Calculated properties

Au5Mn [#189], at 6 GPa
functional: DFT-r2SCAN
magnetic moment per atom: 0.74 μB per atom

NiGaAl [F-43m], on the lattice of CuGaAl
functional: DFT-r2SCAN
magnetic moment per atom: 0.00 μB per atom

Ti2NiAg [Fm-3m], on the lattice of Sc2NiAg
functional: OFR2
magnetic moment per atom: 0.63 μB per atom

AlTiO3 [#148]
functional: GAM
magnetic moment per atom: 0.20 μB per atom

CoRhFeSi [#216], -1% uniaxial strain along [001]
functional: DFT-r2SCAN
magnetic moment per atom: 1.40 μB per atom

Ag5Ti [#123], on the lattice of HfAg5
functional: DFT (LDA)
magnetic moment per atom: 0.00 μB per atom

TiF3 [Pm-3m]
functional: r²SCAN+rVV10
magnetic moment per atom: 0.25 μB per atom

Co2RhTi3 [#123]
functional: DFT-r2SCAN
magnetic moment per atom: 0.41 μB per atom

NiPt2Fe [#123]
functional: DFT (LDA)
magnetic moment per atom: 1.11 μB per atom

Bi2FeBa3O9 [#164]
functional: HISS
magnetic moment per atom: 0.31 μB per atom

Pt2MnHf [#139]
functional: HSE12s
magnetic moment per atom: 1.20 μB per atom

Co2FeScC [#123]
functional: rev-vdW-DF2
magnetic moment per atom: 0.20 μB per atom

OsLiF6 [#149]
functional: DFT-HSE06
magnetic moment per atom: 0.38 μB per atom

AlCo2Ta [#225], -1.5% biaxial strain in the (001) plane
functional: r²SCAN+SOC
magnetic moment per atom: 0.50 μB per atom
expt.: unstrained AlCo2Ta (Fm-3m): saturation moment per atom = 0.375 μB

V3Nb2HfN6 [#149]
functional: DFT (LDA)
magnetic moment per atom: 0.00 μB per atom

L10 FePt [P4/mmm], +3% uniaxial strain along [100]
functional: optB88-vdW
magnetic moment per atom: 1.65 μB per atom
expt.: unstrained FePt (P4/mmm): net moment = 1.7 μB/atom

FeVNb [#74], +2.4% biaxial strain in the (010) plane
functional: BLYP
magnetic moment per atom: 0.26 μB per atom

γ′-trinickel aluminide [#221]
functional: OFR2
magnetic moment per atom: 0.20 μB per atom
expt.: net moment = 0.0563 μB/atom (at a low temperature)

SnNi8 [#139]
functional: AM05
magnetic moment per atom: 0.27 μB per atom

Cr4PtGaS8 [F-43m]
functional: DFT (LDA)
magnetic moment per atom: 0.78 μB per atom

FeBa2O3 [#71]
functional: DFT-PBEsol
magnetic moment per atom: 0.48 μB per atom

CeSH [P63/mmc]
functional: DFT-PBEsol
magnetic moment per atom: 0.32 μB per atom

ScGdO2 [#166], at 12 GPa
functional: DFT-PBEsol
magnetic moment per atom: 1.74 μB per atom

Co3Mo [#139]
functional: DFT-r2SCAN
magnetic moment per atom: 0.57 μB per atom